Task: estimate the r²SCAN result for GaPrMg in P-62m, no. 189.
Answer: mean atomic volume 24.6 Å³ per atom
Experiment gives it a volume of 24.39 Å³/atom (diffraction).

Task: estimate the r²SCAN result for ZrCuGa in Pnma.
Answer: mean atomic volume 16.4 Å³ per atom

Task: estimate the SevenNet-0 (machine-learned potential) result for NiRuY2 in P4/mmm, no. 123.
Answer: mean atomic volume 19.8 Å³ per atom

Task: estimate the r²SCAN result for Mo3Ta in P4/nmm, no. 129.
Answer: mean atomic volume 16.2 Å³ per atom

Task: estimate the GGA-PBEsol result for Rh6MnCr5 in Cmmm, no. 65 (remark: not the ground state; doubtful).
Answer: mean atomic volume 12.6 Å³ per atom

Q: What does PET-OMat-S (machine-learned potential) give for Ga3RuZr2 in P6_3/mmc, no. 194?
A: The mean atomic volume is 17.0 Å³ per atom.

Q: What does r²SCAN give for Pd4Au in Immm?
A: The mean atomic volume is 15.4 Å³ per atom.

Q: What does SevenNet-l3i5 (machine-learned potential) give for InAg2BS4 in I-4, no. 82?
A: The mean atomic volume is 20.8 Å³ per atom.